Simulation summary

β-HGaO2 (Pmn21); rSCAN (remark: doubtful: it includes the strain energy of another functional's geometry); ΔE<sub>f</sub>: -1.72 eV per atom; vs experiment: HGaO2 (Pnma): formation enthalpy -705.1 kJ/mol, or -1.827 eV/atom (powder, from solubility measurements and heat-capacity entropy)
titanium orthosilicate (P2, No. 3); SevenNet-0+D3(BJ) (machine-learned potential); ΔE<sub>f</sub>: -2.91 eV per atom